Calculated properties

Task: estimate the PBEsol result for BiLi3 (P63/mmc) (remark: without LO-TO splitting).
Answer: highest zone-center phonon 405 cm-1

Q: What does PBEsol give for CoCu (Pmm2)?
A: The volume is 11 Å³/atom.

Task: estimate the revPBE result for LuO4Ta (P-4m2).
Answer: formation energy -2.8 eV/atom

Task: estimate the PBEsol result for zincblende GaSb (F-43m) (remark: without LO-TO splitting).
Answer: highest zone-center phonon 220 cm-1
Experimentally, it has a highest zone-centre phonon of 225.6 cm⁻¹ (zinc blende, Raman scattering).

Task: estimate the MACE-MPA-0 (machine-learned potential) result for ordered Hf0.25Zr0.75O2 (C222).
Answer: formation energy -3.6 eV/atom

Q: What does PET-MAD-S 1.6+D3(BJ) (machine-learned potential) give for ClLi (P63mc) (remark: without LO-TO splitting)?
A: The highest zone-center phonon is 381 cm-1.
Measurements on ClLi (Fm-3m) find a highest zone-centre phonon of 201 cm⁻¹ (film, far-infrared transmission).

Q: What does LDA give for LiO8S2Y (Amm2) (remark: doubtful)?
A: The electron effective mass is 1.30 m_e.

Task: estimate the PET-OMat-S (machine-learned potential) result for C3Ge4Si7 (R3m).
Answer: shear modulus (Hill average) 51.82 GPa, Young's modulus (Hill average) 131.7 GPa, elastic constant C11 143.6 GPa, elastic constant C12 46.77 GPa, elastic constant C13 68.65 GPa and elastic constant C33 238.9 GPa

Task: estimate the r2SCAN result for rocksalt CTi (Fm-3m).
Answer: density of states within about 0.4 eV of the Fermi level 0.138 states/eV per atom

Task: estimate the MACE-MPA-0 (machine-learned potential) result for NaMnO2 (P-1).
Answer: volume 11 Å³/atom
As measured, NaMnO2 (C2/m) has a volume of 10.70 Å³/atom (diffraction).

Task: estimate the PBE result for La2O7Zr2 (Fd-3m) (uniaxially strained by +4.5% along [001]).
Answer: electron effective mass 0.90 m_e

Q: What does GW (G₀W₀@PBE) give for ordered Ti0.5Hf0.5O2 (Cmmm) ((001) biaxial strain, ε = +1.6%)?
A: The calculated smallest direct gap is 3.846 eV.

Q: What does MS2 give for AlCoCu (F-43m)?
A: The volume is 14 Å³/atom.

Q: What does PBE give for Pd2HgSe3 (P-3m1)?
A: The density is 8.237 g/cm³, the mean distance to the nearest neighbour is 2.560 Å, the lattice constant a is 7.473 Å, the lattice constant c is 5.422 Å and the mean distance from the Pd site to its first shell of neighbours is 2.514 Å.
Experimentally, Pd2HgSe3 (P-3m1) has a = 7.31, c = 5.283 Å (powder diffraction).

Task: estimate the PBE result for N4TaTi2W (P3m1) ((0001) in-plane biaxial strain of +3%, no out-of-plane cell relaxation).
Answer: density of states within about 0.2 eV of the Fermi level 0.443 states/eV per atom

Task: estimate the MS2 result for Ba2RuNbO6 (P4/mmm) (+3% biaxial strain in the (110) plane).
Answer: density of states within about 0.2 eV of the Fermi level 0.201 states/eV per atom, spin polarisation near the Fermi level -75.86 %, largest spin moment on one atom 0.830 μB, energy relative to the unstrained cell 22.25 meV/atom and mean in-plane stress, positive in tension 8.717 GPa

Task: estimate the PBEsol result for YGaN2 (P4/mmm).
Answer: density 6.231 g/cm³, mean distance to the nearest neighbour 2.305 Å, lattice constant a 3.285 Å, lattice constant c 4.610 Å and mean distance from the Y site to its 6 nearest neighbours 2.317 Å

Task: estimate the LAK result for orthorhombic Ba2In2O5.
Answer: electron effective mass 0.31 m_e

Task: estimate the revPBE result for face-centered cubic Co.
Answer: density of states within about 0.2 eV of the Fermi level 1.163 states/eV per atom, mean Fermi velocity 3.770 10⁵ m/s, spin polarisation near the Fermi level -73.59 % and largest spin moment on one atom 1.744 μB
Experimentally, Co (cubic close-packed (fcc), nanocrystalline, Fm-3m) has an ordered moment of 1.8 μB (film, 21.6 nm, for Co, 300 K, SQUID magnetometry).

Task: estimate the PBE result for O5Ta2 (Cmmm).
Answer: energy relative to the Pmm2 structure -43.10 meV/atom

Q: What does PBEsol give for cubic perovskite KBiO3 (Pm-3m) (remark: doubtful)?
A: The lowest optical phonon at the zone centre (negative if imaginary) is 104.3 cm⁻¹.

Task: estimate the PBE+U result for BiNaO6Ti2 (P4mm).
Answer: volume 14 Å³/atom

Task: estimate the PBEsol result for Fe2Pd9Pt (P4/mmm).
Answer: density of states within about 0.4 eV of the Fermi level 1.077 states/eV per atom, spin polarisation near the Fermi level -26.68 % and largest spin moment on one atom 3.230 μB

Q: What does PBE give for Sc2LaAlO6 (R3)?
A: The calculated band gap is 4.2 eV.